First-principles data

Task: estimate the MACE-MPA-0 (machine-learned potential) result for tetragonal rubidium magnesium manganese fluoride Rb2MgMnF6 in P4/mmm (+1.5% biaxial strain in the (001) plane) (remark: not the ground state).
Answer: atomic volume 15.6 Å^3/atom

Q: What does HSE06+D3 give for C5H6N2O4 in P-1?
A: The atomic volume is 9.5 Å^3/atom.
Measurements on it find a volume of 9.88 Å³/atom (293 K, diffraction).

Q: What does r2SCAN give for Ni2Ge in P4/nmm (-2% biaxial strain in the (001) plane)?
A: The atomic volume is 11.8 Å^3/atom.

Q: What does HSE03+SOC give for Sc3HfCd4 in P4/mmm?
A: The atomic volume is 21.8 Å^3/atom.

Task: estimate the PET-OMat-S (machine-learned potential) result for WCo2Ni in I4/mmm (at 5 GPa).
Answer: atomic volume 11.6 Å^3/atom

Task: estimate the PBEsol result for orthorhombic FePt5 intermetallic in Cmmm (spins alternating (110) planes).
Answer: atomic volume 14.5 Å^3/atom

Task: estimate the SevenNet-l3i5 (machine-learned potential) result for monoclinic chromium cobalt selenide CrCo2Se4 in C2/m.
Answer: atomic volume 17.5 Å^3/atom

Q: What does r2SCAN give for tetragonal tin zinc selenide SnZn4Se5 in I4/mmm (at 5 GPa)?
A: The atomic volume is 19.3 Å^3/atom.

Q: What does PET-OMat-S (machine-learned potential) give for tetragonal Ti2CoCu intermetallic in I4/mmm?
A: The atomic volume is 13.9 Å^3/atom.

Task: estimate the r2SCAN result for hexagonal ordered GaSb0.25P0.75 in P6_3mc.
Answer: atomic volume 22.2 Å^3/atom

Q: What does PBEsol give for rhombohedral ordered HgS0.5Te0.5 in R3m?
A: The atomic volume is 29.9 Å^3/atom.

Task: estimate the PBEsol result for hexagonal yttrium nickel germanide Y2NiGe3 in P6/mmm (+3% biaxial strain in the (11-20) plane).
Answer: atomic volume 19.9 Å^3/atom

Q: What does r2SCAN give for cubic barium ruthenium iron oxide Ba2RuFeO6 in Fm-3m?
A: The atomic volume is 13.0 Å^3/atom.

Task: estimate the r2SCAN+D3(BJ) result for orthorhombic ethanedinitrile in Pbca (at 0.5 GPa).
Answer: atomic volume 15.1 Å^3/atom

Q: What does SevenNet-0 (machine-learned potential) give for La3CuTiS7 in P63?
A: The atomic volume is 23.1 Å^3/atom.

Q: What does r2SCAN+rVV10 give for monoclinic carbon dioxide in C2/m?
A: The atomic volume is 10.0 Å^3/atom.
When CO2 (Pa-3) is measured, the volume is 14.82 Å³/atom (150 K, diffraction).

Task: estimate the PET-OMat-S (machine-learned potential) result for Ca4NiAu3 in Pmm2.
Answer: atomic volume 24.9 Å^3/atom

Q: What does PET-OMat-S (machine-learned potential) give for Ag3NbS3Se in R3m?
A: The atomic volume is 28.5 Å^3/atom.

Q: What does PBEsol give for FeRhPd in P4/nmm?
A: The atomic volume is 13.2 Å^3/atom.

Q: What does PET-OMAD-S (machine-learned potential) give for trigonal strontium bismuth oxide SrBi2O6 in P-31m (at 2.5 GPa)?
A: The atomic volume is 15.4 Å^3/atom.
In experiments on SrBi2O6 (P-31m) at ambient pressure, the volume is 15.77 Å³/atom (diffraction).

Task: estimate the r2SCAN result for orthorhombic vanadium germanide V3Ge in Cmcm.
Answer: atomic volume 13.3 Å^3/atom
When V3Ge (Pm-3n) is measured, the volume is 13.65 Å³/atom (diffraction).

Task: estimate the r2SCAN result for rhombohedral zinc indium selenide Zn3In2Se6 in R3.
Answer: atomic volume 25.7 Å^3/atom

Task: estimate the PBEsol result for orthorhombic ruthenium palladium iridium silicide RuPd3Ir2Si3 in Amm2.
Answer: atomic volume 13.9 Å^3/atom

Task: estimate the PBEsol result for orthorhombic Zr8Co3Cu intermetallic in C222.
Answer: atomic volume 17.7 Å^3/atom